{"formula": "ordered In0.2Ga0.2Al0.6As(010) surface", "sg": "Cm, #8", "case": "8.1 Å thick film", "xc": "PBEsol", "surface energy per unit area [J m⁻²]": 0.7}
{"formula": "AlPt4Mg2Si3", "sg": "P-4m2, #115", "case": "neutral vacancy on the Al sublattice, 40-atom host supercell, chemical potentials taken from the elemental phases", "xc": "SCAN+rVV10", "remark": "doubtful: it includes the strain energy of another functional's geometry", "energy of formation [eV]": 2.1}
{"formula": "Ni3MnSe4", "sg": "P-43m, #215", "case": "S replacing Se, substituted fraction x = 1/16", "xc": "SevenNet-l3i5 (machine-learned potential)", "ΔE_sub [eV]": -0.4}
{"formula": "Ni3N", "sg": "P6_322, #182", "case": "Cu replacing Ni, substituted fraction x = 1/18", "xc": "r2SCAN", "ΔE_sub [eV]": 0.4}
{"formula": "Mn3Cu4Ge2", "case": "(10-10) film, about 12 Å thick (on the ordered crystal's own axes), with Au for the outermost Cu", "xc": "PBEsol", "net spin moment [Bohr magnetons per atom]": 1.1}
{"formula": "stage-1 LiC6(10-10) surface", "case": "11.2 Å thick film", "xc": "WC", "mean density of states in a window of roughly ±0.2 eV centred on E_F [states/eV per atom]": 0.285}
{"formula": "CaZrP2", "case": "(11-20) film, about 9 Å thick (on the ordered crystal's own axes), with Cd for the outermost Ca", "xc": "HSE06", "IP [eV]": 4.9}
{"formula": "ordered YbNi2As1.5P0.5", "sg": "Amm2, #38", "xc": "MACE-MPA-0 (machine-learned potential)", "VRH shear modulus G [GPa]": 46.24, "Hill-averaged Young's modulus [GPa]": 120.7, "frequency of the highest optical mode at Γ in the computed cell [cm^-1]": 334.0, "energy relative to the composition-weighted average of YbNi2P2 and YbNi2As2 in their I4/mmm forms [meV atom⁻¹]": -0.293, "Poisson's ratio ν_H in the Hill approximation": 0.305, "longitudinal acoustic velocity (polycrystalline average) [km/s]": 4.312}
{"formula": "GaPd2RhSc4", "sg": "R-3m, #166", "xc": "optPBE-vdW", "mean density of states in a window of roughly ±0.4 eV centred on E_F [states/eV per atom]": 0.649}
{"formula": "β-AlAgO2", "case": "Ca replacing Ag, substituted fraction x = 1/8", "xc": "PBEsol", "ΔE_sub [eV]": -4.9}
{"formula": "TiZnF6(11-20) surface", "sg": "R-3, #148", "case": "13.3 Å thick film", "xc": "HISS", "calculated E_g^dir [eV]": 5.035}
{"formula": "Ta3Cr", "sg": "P4/mmm", "case": "(110) surface, 8.9 Å film", "xc": "HISS+SOC", "vacuum work function [eV]": 4.9}
{"formula": "Pd3RhAs8", "sg": "R-3, #148", "case": "Pt replacing Pd, substituted fraction x = 1/6", "xc": "PBEsol", "mean density of states in a window of roughly ±0.4 eV centred on E_F [states/eV per atom]": 0.311}
{"formula": "CoCr8", "sg": "C2/m, #12", "xc": "PBEsol+DMFT", "largest paramagnetic-state d-shell local moment at long times [μ_B]": 0.839, "largest unscreened (instantaneous) d-shell local moment [μ_B]": 1.981, "quasiparticle mass enhancement 1/Z": 1.683}
{"formula": "ordered Mg0.75Cd0.25TiN2", "sg": "P1, #1", "xc": "SCAN", "remark": "doubtful: it includes the strain energy of another functional's geometry", "energy relative to the composition-weighted average of CdTiN2 and MgTiN2 in their Pna21 forms [meV atom⁻¹]": 36.33}
{"formula": "PbTe", "sg": "P6_3/mmc, #194", "experimental value": "PbTe (Fm-3m): bulk modulus = 39.8 GPa", "xc": "PBEsol", "bulk modulus B [GPa]": 43}
{"formula": "Ca3Ga2Ge4", "sg": "C2/m", "case": "(010) surface, 4.1 Å film", "xc": "HSE06", "calculated E_g^dir [eV]": 0.318}
{"formula": "SnAu2Y2", "sg": "P4_2/mnm, #136", "case": "neutral vacancy on the Y sublattice (site 2 of 2), 40-site supercell", "xc": "PBEsol", "remark": "doubtful: this method may have relaxed the cell to another structure than the given one", "mean density of states in a window of roughly ±0.4 eV centred on E_F [states/eV per atom]": 0.508}
{"formula": "GaCuMg6O8", "sg": "P4/mmm, #123", "case": "neutral vacancy on the O sublattice (next to 2 Cu and 4 Mg), 32-site supercell", "xc": "SG4", "mean density of states in a window of roughly ±0.4 eV centred on E_F [states/eV per atom]": 0.003}
{"formula": "BiNiTe(110) surface", "sg": "Pmn2_1, #31", "case": "12.7 Å thick film", "xc": "HSE06", "calculated E_gap [eV]": 0.0}
{"formula": "CaPSe3", "sg": "P2_1/c, #14", "experimental value": "a = 6.859 Å (single crystal, single-crystal X-ray diffraction, on the paper's own axes)", "xc": "PBEsol", "length of lattice vector a [Å]": 6.817, "lattice constant b [Å]": 7.446, "lattice parameter c [Å]": 11.45, "mass density [g/cm³]": 4.256, "mean nearest-neighbor separation [Å]": 2.355, "conventional-cell β [deg]": 124.2}
{"formula": "PdAl2", "case": "(110) film, about 15 Å thick, with Si for the outermost Al", "xc": "PBEsol", "vacuum work function [eV]": 4.9}
{"formula": "NiTiGeSi", "sg": "Pmn2_1, #31", "xc": "SevenNet-0 (machine-learned potential)", "min. optical phonon freq. at Γ (imag. as negative) [cm^-1]": 43.29}
{"formula": "La2MgSiO6", "sg": "I4/m, #87", "case": "Au replacing Mg, substituted fraction x = 1/4", "xc": "r2SCAN", "total magnetization of the cell [μ_B]": 1.001, "maximum site-projected spin moment [μ_B]": 0.534}